When Cd₂OS (Cm) is calculated with HSE06, the theoretical width of the largest electronic gap close to E_F is 1.141 eV and the theoretical HOMO-LUMO energy gap ΔE_HL is 1.141 eV.
Experimentally, undoped NiMoO4 (C2/m) has a band gap of 2.2 eV. When Nb incorporated on the Mo sublattice (Nb_Mo) (site 2 of 2) in α-nickel(II) molybdate (C2/m) (dopant: Nb, 25%) is calculated with Hartree-Fock (remark: doubtful), the theoretical width of the largest electronic gap close to E_F is 9.953 eV.
As measured, undoped ZnAs2 (P21/c) has a band gap of 0.92 eV. We ran PBEsol on a substitutional B impurity at the Zn site (site 1 of 2) in ZnAs2 (zinc arsenide) (P2_1/c) (1 in 16) and found that its theoretical width of the largest electronic gap close to E_F is 0.229 eV and its theoretical HOMO-LUMO energy gap ΔE_HL is 0.000 eV.
In experiments on undoped PbO (tetragonal, P4/nmm), the band gap is 1.9 eV (indirect). When Cr incorporated on the Pb sublattice (Cr_Pb) in tetragonal plumbous oxide (site fraction 1/16) is calculated with HSE06, the theoretical width of the largest electronic gap close to E_F is 1.819 eV, the theoretical HOMO-LUMO energy gap ΔE_HL is 1.819 eV and the total spin moment per cell is 4 μB.
We ran HSE06 on a neutral O self-interstitial (Oᵢ) in pinchite (Hg₅O₄Cl₂) (44-atom supercell) and found that its theoretical width of the largest electronic gap close to E_F is 1.395 eV and its theoretical HOMO-LUMO energy gap ΔE_HL is 1.395 eV.
When neutral Au on the Br site (Au_Br) in AuCa₂O₂Br (R-3m) (24-atom supercell) is calculated with SCAN+rVV10, the theoretical width of the largest electronic gap close to E_F is 3.193 eV and the theoretical HOMO-LUMO energy gap ΔE_HL is 3.193 eV.
We ran r2SCAN on Zn incorporated on the Ge sublattice (Zn_Ge) in Ge₂N₂O (Cm) (site fraction 1/12) and found that its theoretical width of the largest electronic gap close to E_F is 2.260 eV and its theoretical HOMO-LUMO energy gap ΔE_HL is 0.425 eV.
In experiments on undoped BiTaO4 (P-1), the band gap is 3.06 eV (powder, UV-vis diffuse reflectance). We ran r2SCAN-L on Hf incorporated on the Bi sublattice (Hf_Bi) (site 2 of 2) in bismuth orthotantalate (P-1) (site fraction 1/4) and found that its theoretical width of the largest electronic gap close to E_F is 3.105 eV and its theoretical HOMO-LUMO energy gap ΔE_HL is 0.000 eV.
Experiment gives ZnS (sphalerite, F-43m) a band gap of 3.6 eV. When zinc(II) sulfide (Cm) is calculated with HSE06, the theoretical width of the largest electronic gap close to E_F is 3.556 eV and the theoretical HOMO-LUMO energy gap ΔE_HL is 3.556 eV.
When a neutral H vacancy (V_H) in LiNaSiH₆ (P312) (72-atom supercell) is calculated with HISS, the theoretical width of the largest electronic gap close to E_F is 2.563 eV, the theoretical HOMO-LUMO energy gap ΔE_HL is 1.208 eV, the total spin moment per cell is 1 μB and the largest on-site spin moment is 0.050 μB.
We ran r2SCAN on Li incorporated on the Cd sublattice (Li_Cd) (site 2 of 4) in Cd₄MgS₂Se₃ (Cm) (site fraction 1/12) and found that its theoretical width of the largest electronic gap close to E_F is 1.584 eV and its theoretical HOMO-LUMO energy gap ΔE_HL is 0.000 eV.
When a neutral Lu vacancy (V_Lu) (site 1 of 2) in lutetium sesquitelluride (Fddd) (40-atom supercell) is calculated with PBEsol, the theoretical width of the largest electronic gap close to E_F is 0.359 eV and the theoretical HOMO-LUMO energy gap ΔE_HL is 0.000 eV.